Simulation summary

- Pd3Se8 in R-3: r²SCAN mean atomic volume 22 A^3/atom
- orthorhombic Ni1 P1 Ta1 in Pnma, #62: r²SCAN mean atomic volume 13 A^3/atom
- rhombohedral Ba1 N2 Th1 in R-3m, #166: r²SCAN mean atomic volume 20 A^3/atom
- orthorhombic Ce1 O7 Pa2 in Immm, #71: HSE06 mean atomic volume 12 A^3/atom
- rhombohedral Co2 Ni1 V1 in R-3m, #166: r²SCAN mean atomic volume 11 A^3/atom
- orthorhombic Mn3 Ni5 in Cmmm, #65: r2SCAN+rVV10 mean atomic volume 11 A^3/atom
- orthorhombic As2 Na8 Te1 in Immm, #71: r²SCAN mean atomic volume 25 A^3/atom
- Sr3Ta2O8 in C2/m, no spin: HSE06 mean atomic volume 16 A^3/atom
- BaBiF5 in P21/c: r2SCAN+rVV10 mean atomic volume 16 A^3/atom
- triclinic As3 H5 O10 in P-1, #2: r2SCAN+rVV10 mean atomic volume 10 A^3/atom; vs lab value: volume = 10.29 Å³/atom (diffraction)
- orthorhombic Cl3 Li1 Pb1 in Cmcm, #63: r²SCAN mean atomic volume 23 A^3/atom
- monoclinic Mn2 N6 Sr5 in C2/c, #15: r²SCAN mean atomic volume 17 A^3/atom